Simulation summary

DFT-PBE run on SnBiScTe4, sheet (remark: doubtful) finished: CBM depth below vacuum = 3.78 eV
AM05 run on trigonal W₂MoN₃ (P3m1, #156), -2% biaxial strain in the (0001) plane finished: atomic volume = 11.2 Å3/atom
r2SCAN+rVV10 run on trigonal ordered PtS₀.₅Se₁.₅ (P3m1, #156) (remark: doubtful) finished: N(E) within ~0.2 eV of EF = 0.137 states/eV per atom
EAM (force field) run on rhombohedral CoPt₂Cu₂ (R3m, #160) (remark: without LO-TO splitting) finished: highest-frequency Γ mode without LO–TO splitting = 267 cm^-1
PET-OMat-S (machine-learned potential) run on monoclinic Nb₄CrN₅ (C2/m, #12) (remark: without LO-TO splitting) finished: highest-frequency Γ mode without LO–TO splitting = 581 cm^-1
PBE+D3(BJ) run on hexagonal AuGaSSe (P6̄m2, #187) finished: atomic volume = 24.1 Å3/atom
DFT-PBE run on tetragonal Ca₇Ni₄Sn₁₃ (P4/m, #83) finished: atomic volume = 24.5 Å3/atom; vs measured: volume = 24.01 Å³/atom (diffraction)
DFT (LDA) run on β-Sn (I41/amd) finished: N(E) within ~0.2 eV of EF = 0.458 states/eV per atom, mean magnitude of the group velocity on the Fermi surface = 13.16 10⁵ m/s, intraband plasma frequency ωp (isotropic average) = 9.294 eV, ab-plane unscreened plasma frequency = 9.605 eV, intraband plasma frequency ωp (E ∥ c) = 8.639 eV, directionally averaged resistivity–mean free path product = 8.125 10⁻¹⁶ Ω m²
DFT-PBE run on ScGa3N4 (Pm-3m) finished: Hill shear modulus = 129.7 GPa, VRH Young's modulus = 318.7 GPa, single-crystal elastic constant C11 = 309.3 GPa, single-crystal elastic constant C12 = 138.5 GPa, single-crystal elastic constant C44 = 171.7 GPa, Poisson's ratio (Hill) = 0.228
MACE-MPA-0 (machine-learned potential) run on monoclinic ZrGeSi₄N₈ (Pm, #6), -2.4% biaxial strain in the (001) plane finished: atomic volume = 11.6 Å3/atom
PBE+D3(BJ) run on trigonal NbSnS₄ (P3̄m1, #164) finished: K0 = 43 GPa
DFT-PBE run on SnGeSiO6 (P2) finished: computed electronic band gap = 2.74 eV
DFT-PBEsol run on orthorhombic ZnSiO₃ (zinc metasilicate) (Imm2, #44), started as Cm finished: calculated density = 5.335 g/cm^3, average nearest-neighbor distance = 1.836 angstrom, a-axis lattice constant = 2.759 angstrom, unit-cell parameter b = 10.86 angstrom, lattice constant c = 5.881 angstrom, minimum nearest-neighbour distance for Zn = 1.982 angstrom; vs measured: ZnSiO3 (ilmenite, R-3): density = 5.253 g/cm³ (X-ray density, powder X-ray diffraction)
DFT (LDA) run on monoclinic Ni₃Pd₃Sn₂ (Pm, #6) finished: atomic volume = 13.7 Å3/atom
PET-OMat-S (machine-learned potential) run on BC8 germanium finished: atomic volume = 21.8 Å3/atom; vs measured: Ge (Fd-3m): volume = 22.63 Å³/atom (diffraction)
DFT-HSE06 run on ordered PbS₀.₅Se₀.₅, 2D sheet finished: computed electronic band gap = 1.89 eV